First-principles data

At the LDA level, rock-salt zinc monoxide [Fm3̄m] ((001)-plane biaxial strain: +0.5%) shows a calculated band gap of 1.06 eV. Experimentally, unstrained ZnO (hexagonal) has a band gap of 3.3 eV (298 K, direct, approximate).
According to GGA-PBEsol, Hf2GeO6 [Immm] has an average electron effective mass of 0.50 m₀.
At the GGA-PBEsol level, Rb2CdSe2O6 [R-3m] shows a volume per atom of 17.1 Å^3/atom. In the lab, Rb2CdSe2O6 (R-3m) shows a volume of 17.07 Å³/atom (298 K, diffraction).
According to PET-MAD-S 1.6 (machine-learned potential), GaBBi₂ [P3m1] has a G_Hill of 30.42 GPa, a Young's modulus (Voigt–Reuss–Hill average) of 75.71 GPa, a C11 of 85.19 GPa, a C12 of 26.29 GPa, a C13 of 26.60 GPa and a C33 of 120.2 GPa.
At the HSE06@PBE level, hafnium zirconate (HfZrO₄) [Pc] (biaxially strained by -1.5% in the (001) plane, cell otherwise fixed) shows a calculated band gap of 6.06 eV.
At the revPBE level, Cs₂PtAuH₆ [Fm3̄m] (remark: doubtful: it includes the strain energy of another functional's geometry) shows a heat of formation of -0.11 eV atom⁻¹.
According to r²SCAN, Rb₂PbSeSO₆ [R3̄m] (using the Rb₂CdSeSO₆ cell parameters) has a mean NN distance of 1.913 Å and a mean distance between the lead site and the 6 closest atoms of 2.502 Å.
At the PW91 level, InGaAl2O6 [R3] (remark: doubtful: it includes the strain energy of another functional's geometry) shows a heat of formation of -2.34 eV atom⁻¹.
According to SevenNet-l3i5 (machine-learned potential), Pt₂CoNiSi₈ [R3m] has a compression modulus of 156 GPa.
According to GFN1-xTB (tight binding), In₂Ga₃AlN₆ [Cm] has a Debye characteristic temperature from elastic data of 382.6 K.
According to GFN1-xTB (tight binding), Pb₆HgZnSe₈ [P2/m] has a volume per atom of 25.1 Å^3/atom.
At the PET-MAD-S 1.6 (machine-learned potential) level, WMo6 [Fmmm] (remark: without LO-TO splitting) shows an ω_max(Γ) of 216 cm⁻¹.
According to LDA, wurtzite aluminum monophosphide (under 8 GPa) has a volume per atom of 18.5 Å^3/atom.
According to HSE, Na₂LiSc₃S₆ [P2/m] has a calculated minimum direct band gap of 0.974 eV.
At the GGA-PBE level, HfZr₂TiO₈ [I4̄] (+2% uniaxial deformation along [001]) shows an average electron effective mass of 2.90 m₀.
At the SCAN level, RuCoNiAl₃ [P3m1] shows an electronic DOS in a window of about ±0.2 eV centered on the Fermi energy of 0.415 states/eV per atom.
According to PBEsol+D3(BJ), γ-trisilicon tetranitride (under 20 GPa) has a H − H(I4̄3d) of -193.9 meV/atom.
According to rev-vdW-DF2, Hg₂ClI [I4mm] has a compression modulus of 20 GPa.
At the PET-OMAD-S+D3(BJ) (machine-learned potential) level, ZrPtSe4 [P2/m] (at 3 GPa) shows a volume per atom of 19.5 Å^3/atom.
At the MACE-MPA-0 (machine-learned potential) level, elemental iron (Fe) [I4/mmm] (remark: doubtful) shows a volume per atom of 10.3 Å^3/atom. As measured, Fe (Im-3m) has a volume of 11.78 Å³/atom (298 K, diffraction).
According to revTPSS, NiAg₂Al₃ [P4/mmm] (biaxially strained by +1.5% in the (001) plane, cell otherwise fixed) has a calculated band gap of 0.00 eV.
At the r²SCAN level, Zr₃TaC₄ [Pm3̄m] shows a mass density of 8.344 g cm⁻³, a mean NN distance of 2.321 Å, a lattice parameter a of 4.642 Å and a mean distance between the tantalum site and the 6 closest atoms of 2.321 Å.
At the GGA-PBE level, LaNi₄Cu₂Al₆ [Immm] shows a maximum local spin moment of 0.000 μ_B.
According to GGA-PBE, an isolated sheet of MgSnBr₆ has a mean NN distance of 2.664 Å, an out-of-plane distance between the outermost atoms of 3.081 Å, a lattice parameter a of 6.809 Å and a mean distance between the magnesium site and the 6 closest atoms of 2.698 Å.